{"formula": "InAl2GaP2Bi2", "sg": "Amm2", "xc": "optB86b-vdW", "DOS within ~0.4 eV of EF [states/eV per atom]": 0.097}
{"formula": "Hf5Cd", "sg": "P4/mmm", "xc": "DFT-HSE06", "single-crystal elastic constant C33 [GPa]": 141.9, "single-crystal elastic constant C44 [GPa]": 92.50, "Poisson's ratio from the Hill-averaged bulk and shear moduli": 0.247, "longitudinal wave velocity of the polycrystalline aggregate [km s⁻¹]": 3.865, "polycrystalline transverse sound velocity [km s⁻¹]": 2.241, "Debye temperature derived from elastic moduli [K]": 262.4}
{"formula": "rhombohedral Pt2NiAl3", "sg": "R3m", "xc": "DFT-r2SCAN", "unit-cell parameter a [Å]": 4.048, "cell length c [Å]": 20.86, "crystallographic density Dx [g/cm^3]": 8.915, "mean nearest-neighbour distance [Å]": 2.500, "shortest Pt nearest-neighbour distance [Å]": 2.481, "distance from platinum to the furthest atom in its first coordination sphere [Å]": 2.599}
{"formula": "perovskite lanthanum indium oxide", "case": "uniaxial strain ∥ [100]: -0.75%", "xc": "PET-MAD-S 1.6 (machine-learned potential)", "volume [Å³ per atom]": 14, "observed": "unstrained LaInO3 (Pnma): volume 13.97 Å³/atom (295 K, diffraction)"}
{"formula": "Sr2SeH2", "sg": "I4/mmm", "xc": "SCAN", "volume [Å³ per atom]": 20}
{"formula": "TaSi2", "sg": "Cmcm", "xc": "r²SCAN+SOC", "volume [Å³ per atom]": 15, "observed": "TaSi2 (P6422): volume 14.47 Å³/atom (diffraction)"}
{"formula": "Ca3Al4Ga2", "sg": "P-62m", "xc": "DFT-PBEsol", "intrinsic resistivity at 300 K [μΩ·cm]": 32}
{"formula": "KInS2", "sg": "R3m", "xc": "DFT-r2SCAN", "volume [Å³ per atom]": 24, "observed": "KInS2 (C2/c): volume 27.91 Å³/atom (diffraction)"}
{"formula": "tetragonal LuMnNiGe2", "sg": "I-4m2", "xc": "DFT-PBEsol", "total magnetic moment per atom [Bohr magnetons per atom]": 0.3}
{"formula": "Nb4Rh4Bi3Sb", "sg": "P-43m", "xc": "optB88-vdW", "DOS within ~0.4 eV of EF [states/eV per atom]": 1.262, "largest local magnetic moment (spin contribution) [Bohr magnetons]": 0.000}
{"formula": "tetragonal Ca4La2AlInO2", "sg": "I4/mmm", "xc": "DFT-HSE06", "E_form [eV atom⁻¹]": -1.4}
{"formula": "orthorhombic AlSe (aluminium monoselenide)", "sg": "Pnnm", "xc": "DFT-r2SCAN", "volume [Å³ per atom]": 27}
{"formula": "tetragonal HfZrRu2Sb2", "sg": "P-4m2", "case": "uniaxial strain ∥ [110]: -1.2%", "xc": "HSEsol", "DOS within ~0.2 eV of EF [states/eV per atom]": 1.000, "energy relative to the unstrained structure [meV/atom]": 1.490, "uniaxial normal stress (compression negative) [GPa]": -2.051}
{"formula": "triclinic AlInGa2S4Se2", "sg": "P1", "case": "+2.4% strain along [010], no Poisson relaxation", "xc": "DFT-HSE06", "remark": "without LO-TO splitting", "highest phonon wavenumber at q = 0 (without LO–TO splitting) [cm-1]": 430}
{"formula": "tetragonal Rb2TeO4 (rubidium tellurate)", "sg": "I4/mmm", "xc": "RS-DDH", "calculated VBM–CBM gap [eV]": 4.0}
{"formula": "CaMg2Se3", "sg": "Immm", "xc": "r²SCAN+D3(BJ)", "volume [Å³ per atom]": 22}
{"formula": "Mg3STe2", "sg": "Imm2", "xc": "PET-MAD-S 1.6 (machine-learned potential)", "volume [Å³ per atom]": 30}
{"formula": "monoclinic ZnCdSSe", "sg": "Cm", "case": "at a pressure of 0.5 GPa", "xc": "r²SCAN0", "calculated VBM–CBM gap [eV]": 3.1, "observed": "Cd0.5Zn0.5S0.5Se0.5 (wurtzite, P63mc): band gap 2.43 eV (film, 300 K, optical transmission)"}
{"formula": "Rb2Cd2F4BrCl", "sg": "I4mm", "xc": "MS-PBEl", "mixing energy relative to RbCdF2Cl and RbCdF2Br in the P4mm structure [meV/atom]": 2.039}
{"formula": "orthorhombic CsKMg2SbAs", "sg": "Imm2", "xc": "DFT-HSE06", "E_form [eV atom⁻¹]": -0.7}
{"formula": "Sr2C3", "sg": "Pnnm", "xc": "DFT-PBEsol", "calculated VBM–CBM gap [eV]": 1.4}
{"formula": "monoclinic Ga2Se2S", "sg": "Cm", "case": "ε_biax = -4.5% in the (100) plane, all other strains zero", "xc": "r²SCAN+D3(BJ)-ATM", "energy relative to the unstrained structure [meV/atom]": 49.37, "average in-plane stress (tensile positive) [GPa]": -8.671}
{"formula": "tetragonal RbZn4P2As", "sg": "P4/mmm", "xc": "PET-OMat-S (machine-learned potential)", "E_form [eV atom⁻¹]": -0.3}
{"formula": "hexagonal NaCdP", "sg": "P63/mmc", "xc": "PBEsol+D3(BJ)", "remark": "doubtful: it relaxed to a cell whose proportions differ from the given one's by over 8%", "Debye temperature derived from elastic moduli [K]": 285.1}